With DFT (PBE), we obtain for K2PdO2 in Immm a density of 4.26 g/cm3, a decomposition energy ΔE<sub>d</sub> (compound minus competing phases) of -31 meV per atom and a cohesive energy of 3.36 eV per atom. As measured, it has a density of 4.44 g/cm³ (X-ray density, X-ray diffraction).
Calculations on Gd<sub>2</sub>PI<sub>2</sub> in P-3m1, #164 with r2SCAN+rVV10 yield a calculated E<sub>gap</sub> of 0.00 eV.
With r2SCAN+rVV10, we obtain for Mg2Si in Fm-3m a formation energy from the elements of -0.20 eV per atom. As measured, Mg2Si (Fm-3m) has a formation enthalpy of -67 kJ/mol.
With r2SCAN+rVV10, we obtain for Na2HgSnSe4 in I-4 a volume of 29.8 Å^3/atom.
Calculations on Fe3GeH in Pm-3m with DFT (PBE) yield a density of 8.14 g/cm3, a decomposition energy ΔE<sub>d</sub> (compound minus competing phases) of 40 meV per atom, a cohesive energy of 4.18 eV per atom and a DOS at E<sub>F</sub> of 1.08 per eV per atom.
Calculations on ScZr<sub>3</sub>N<sub>5</sub> in Cm, #8 with r2SCAN meta-GGA yield a density of 5.37 g/cm3 and a cohesive energy of 6.84 eV per atom.
With r2SCAN meta-GGA, we obtain for Ag<sub>2</sub>Nb<sub>4</sub>O<sub>11</sub> in C2/m, #12 a density of 5.65 g/cm3, a decomposition energy ΔE<sub>d</sub> (compound minus competing phases) of 18 meV per atom and a cohesive energy of 6.09 eV per atom.
Calculations on LiTa<sub>2</sub>NSe<sub>2</sub> in R-3m, #166 with r2SCAN meta-GGA yield a formation energy from the elements of -0.96 eV per atom.
With a test of r2SCAN's magnetic order (no splitting calculated), we obtain for LiCuMnS2 in P2/m a mean AM spin splitting at the HSE06 level of 0.000 eV.
Calculations on Sr<sub>2</sub>NiPoO<sub>6</sub> in Fm-3m, #225 with HSE06 hybrid DFT yield an electronic band gap at the HSE06 level of 0.68 eV.
With r2SCAN+rVV10, we obtain for Li<sub>2</sub>Mn<sub>2</sub>AlP<sub>3</sub> in Imm2, #44 a volume of 17.2 Å^3/atom.
Calculations on RbCrTi<sub>3</sub>O<sub>8</sub> in P1, #1 with r2SCAN+rVV10 (remark: the magnetic order is undecided) yield a highest magnetic moment on any atom of 2.33 μ_B, a μ_0M_s of 0.19 T and an energy by which FM order is favored over the best competing order of 0.0 meV per magnetic atom.